DFT results

Zr5Co in P4/mmm | PET-OMat-S (machine-learned potential) | softest optical mode frequency at q = 0 (negative if unstable): 51.00 cm^-1
Ca2Co3Ag in R-3m | DFT-PBEsol | electronic density of states near the Fermi level (within about 0.2 eV): 0.789 states/eV per atom | degree of spin polarisation around E_F: -50.26 % | Voigt–Reuss–Hill shear modulus: 42.28 GPa | E_VRH: 110.0 GPa | C11: 159.5 GPa | C12: 77.31 GPa
AgBa2As in Fm-3m | DFT-PBEsol | E_form: -0.7 eV/atom
Zn3Zr2Ti in P4/mmm | PET-OMat-S (machine-learned potential) | bulk modulus K: 106 GPa
CdPb2SnTe4 in P2/m | PET-MAD-S 1.6 (machine-learned potential) | average volume per atom: 33 Å^3/atom
PdCuS2 in Pmna | DFT-PBEsol (remark: without LO-TO splitting) | highest optical phonon frequency at Γ: 395 cm^-1
ordered Mg0.5Hg0.5Te in Pmn21 | PET-OMat-S (machine-learned potential) | softest optical mode frequency at q = 0 (negative if unstable): 18.82 cm^-1 | lattice thermal conductivity (κ_xx + κ_yy + κ_zz)/3 at 300 K: 1.251 W/(m·K) | directionally averaged lattice thermal conductivity at 300 K without isotope scattering: 1.260 W/(m·K)
RhMoW6 in Cmmm | DFT-r2SCAN | electronic density of states near the Fermi level (within about 0.2 eV): 0.871 states/eV per atom
Ga2InSb3 in C2221 | DFT-PBEsol | softest optical mode frequency at q = 0 (negative if unstable): 39.90 cm^-1 | lattice thermal conductivity (κ_xx + κ_yy + κ_zz)/3 at 300 K: 11.24 W/(m·K) | directionally averaged lattice thermal conductivity at 300 K without isotope scattering: 11.31 W/(m·K)
Ni2Nb in Cmcm | DFT-PBEsol | average volume per atom: 13 Å^3/atom
RhNiScSi2 in I-4m2 | r²SCAN-L | calculated VBM–CBM gap: 0.0 eV
D03 GaFe3 in Fm-3m | DFT-HSE06 | average volume per atom: 13 Å^3/atom; vs experimental value: GaFe3 (Pm-3m): volume 12.67 Å³/atom (diffraction)